PET-OMat-S (machine-learned potential) predicts that Cu6In3Al2GaO12 in P-31m, no. 162 has a volume of 12 Å³/atom.
DFT-PBEsol gives InSb (+2% biaxial strain in the (111) plane) a volume of 35 Å³/atom. Experiment gives unstrained InSb (F-43m) a volume of 33.98 Å³/atom (diffraction).
PET-MAD-S 1.6 (machine-learned potential) predicts that Ag2I3 in R-3c (at 8 GPa) has a volume of 27 Å³/atom.
CHGNet 0.3.0 (machine-learned potential) gives Zn2SeTe in R3m (+2% uniaxial strain along [0001]) a volume of 27 Å³/atom.
PET-OMAD-S (machine-learned potential) predicts that Ga2AlAs3 in Imm2, no. 44 (+3% uniaxial strain along [010]) has a volume of 23 Å³/atom.
DFT-r2SCAN predicts that orthorhombic SrZrO3 in Pnma, no. 62 (-1% uniaxial strain along [010]) has a volume of 14 Å³/atom. In experiments on unstrained SrZrO3 (Pnma), the volume is 13.79 Å³/atom (diffraction).
PET-OMat-S (machine-learned potential) predicts that MnFeCo6 in P4/mmm, no. 123 has a volume of 10 Å³/atom.
r2SCAN+SOC gives Ba2ZrTiO6 in P4/mmm, no. 123 a volume of 14 Å³/atom.